Computed values

We ran SCAN on rhombohedral BaAg2Ga [R-3m] and found that its mean atomic volume is 26 Å³/atom.

We ran r²SCAN on cubic magnesium telluride [F-43m] (-3% biaxial strain parallel to (111)) and found that its mean atomic volume is 32 Å³/atom. In the lab, unstrained MgTe (P63mc) shows a volume of 33.00 Å³/atom (diffraction).

When BaCdAu2Zn [F222] is calculated with PBEsol, the mean atomic volume is 24 Å³/atom.

We ran r²SCAN on orthorhombic Nb2CN [Amm2] and found that its formation energy is -0.8 eV per atom.

When tetragonal Ti4RuCu [P4/mmm] is calculated with PBEsol, the elastic constant C33 is 192.8 GPa, the elastic constant C44 is 86.61 GPa, the orientationally averaged unscreened plasma frequency is 3.824 eV, the bare in-plane plasma frequency ω_p,ab is 4.311 eV, the intraband plasma energy for polarisation parallel to the c axis is 2.590 eV and the direction-averaged ρλ is 12.81 10⁻¹⁶ Ω m².

We ran PET-OMat-S (machine-learned potential) on cubic Mn2FeIn [F-43m] (using the Mn2FeAl cell parameters) (remark: without LO-TO splitting) and found that its highest Γ-point phonon frequency is 327 cm^-1.

We ran rVV10 on trigonal ZrNb2ReS8 [P3m1] (-0.8% biaxial strain parallel to (0001)) and found that its lowest zone-center optical phonon frequency (negative if imaginary) is 14.41 cm^-1.

We ran MACE-MPA-0 (machine-learned potential) on triclinic Ga2Sb2TeS3Se2 [P1] and found that its mean atomic volume is 31 Å³/atom.

We ran rVV10 on trigonal HfSn4Se10 [P-3m1] (remark: without LO-TO splitting) and found that its highest Γ-point phonon frequency is 236 cm^-1.

We ran HSE06 on alpha-germanium telluride and found that its calculated min. direct gap is 1.035 eV.

When Na4GaBr5 [I4/m] is calculated with PET-OMat-S (machine-learned potential), the mean atomic volume is 29 Å³/atom.

We ran rev-vdW-DF2 on V2BC [Amm2] and found that its mean atomic volume is 9 Å³/atom.

When Ba2SrAl2As4 [C2/m] is calculated with PET-OMAD-S (machine-learned potential) (remark: without LO-TO splitting), the highest Γ-point phonon frequency is 356 cm^-1.

We ran PET-OMat-S (machine-learned potential) on rhombohedral LiMgBi [R-3m] and found that its lowest zone-center optical phonon frequency (negative if imaginary) is 32.88 cm^-1.

We ran r²SCAN on orthorhombic Zr3Co4Ge4 [Immm] (-0.8% biaxial strain parallel to (001)) and found that its unit-cell parameter a is 3.798 Å, its b-axis lattice constant is 6.534 Å, its unit-cell edge length c is 12.95 Å, its ρ is 8.265 g/cc, its mean nearest-neighbour (NN) spacing is 2.473 Å and its minimum first-shell distance around Ge is 2.359 Å.

When CdI2-type hafnium diselenide (shear strain of +3% between the [1-100] and [0001] directions) is calculated with r2SCAN+D3(BJ), the lowest zone-center optical phonon frequency (negative if imaginary) is 103.7 cm^-1.

When rhombohedral ZnAlInTiO6 [R3] is calculated with PBEsol, the formation energy is -2.4 eV per atom.

We ran PBEsol on Sr2Pt2Sn [Immm] and found that its bulk resistivity at room temperature is 32 μΩ cm.

When tetragonal LuZrZnCd [I4/mmm] is calculated with HSE06, the electronic density of states near the Fermi level (within about 0.2 eV) is 0.620 states/eV per atom.

We ran r²SCAN on Ag2MnZrSe4 [Fmm2] (remark: doubtful) and found that its average electron effective mass is 0.94 m0.

We ran HSE06 on rhombohedral In3AlSb4 [R3m] and found that its calculated min. direct gap is 0.681 eV.

We ran HSE06 on W2SeS2Te [Cm] (+1% uniaxial strain along [001]) and found that its calculated min. direct gap is 0.960 eV.

When orthorhombic NbPd2 [Immm] is calculated with r²SCAN, the longest Nb–neighbour distance in the first coordination sphere is 2.827 Å.

We ran r2SCAN+D3(BJ) on monoclinic NaHTe [P21/m] (remark: without LO-TO splitting) and found that its highest Γ-point phonon frequency is 2051 cm^-1.